Computed values

orthorhombic HfUCsTe5 [Pmma, No. 51] was studied in HSE06 (remark: doubtful: it includes the strain energy of another functional's geometry), where its formation energy from the elements equals -1.1 eV per atom. Within r²SCAN+SOC, monoclinic MoVAs4 [Cm, No. 8] (remark: doubtful: it includes the strain energy of another functional's geometry) is found to have a formation energy from the elements of -0.4 eV per atom. Within HSE06, monoclinic CdZnMg2S4 [Cm, No. 8] is found to have a formation energy from the elements of -1.2 eV per atom. monoclinic Zn3Cd3S4Se2 [C2, No. 5] was studied in PET-OMAD-S (machine-learned potential), where its formation energy from the elements equals -0.7 eV per atom. Ti3Cr3Si2 [R32] was studied in MACE-MPA-0 (machine-learned potential), where its formation energy from the elements equals -0.5 eV per atom. Within MACE-MPA-0 (machine-learned potential), Ti2FeIr2PdZnGa [I212121] is found to have a formation energy from the elements of -0.6 eV per atom. cubic Rh3Sc [Pm-3m, No. 221] was studied in vdW-DF2 (remark: doubtful: it includes the strain energy of another functional's geometry), where its formation energy from the elements equals -0.6 eV per atom. In experiments on it, the formation enthalpy is -207 kJ/mol (give or take 0.015, by direct synthesis calorimetry). Within revTPSS, pyrite-type GeN2 [Pa-3] (remark: doubtful: it includes the strain energy of another functional's geometry) is found to have a formation energy from the elements of 0.2 eV per atom. Within HSE06, hexagonal V2Nb [P63/mmc, No. 194] is found to have a formation energy from the elements of -0.1 eV per atom. monoclinic AlZnNi4 [C2/m, No. 12] was studied in PET-OMat-S (machine-learned potential), where its formation energy from the elements equals -0.3 eV per atom. Within HSE06, orthorhombic Pt2MoSi3 [Pmc21, No. 26] (remark: doubtful: it includes the strain energy of another functional's geometry) is found to have a formation energy from the elements of -0.7 eV per atom. triclinic Li4Ge2S3O3 [P1, No. 1] was studied in SevenNet-l3i5+D3(BJ) (machine-learned potential) (remark: doubtful: it includes the strain energy of another functional's geometry), where its formation energy from the elements equals -1.4 eV per atom. tetragonal W3TaGeSi7 [P4mm, No. 99] was studied in HSE06, where its formation energy from the elements equals -0.3 eV per atom. Ag3Cu7 [P4/mmm] was studied in LDA (remark: doubtful: it includes the strain energy of another functional's geometry), where its formation energy from the elements equals 0.1 eV per atom. Within PBEsol, monoclinic SnCu4SiS6 [Cm, No. 8] is found to have a formation energy from the elements of -0.4 eV per atom. tetragonal CdNa2GeO4 [I-4, No. 82] was studied in HSE06 (remark: doubtful: it includes the strain energy of another functional's geometry), where its formation energy from the elements equals -1.6 eV per atom.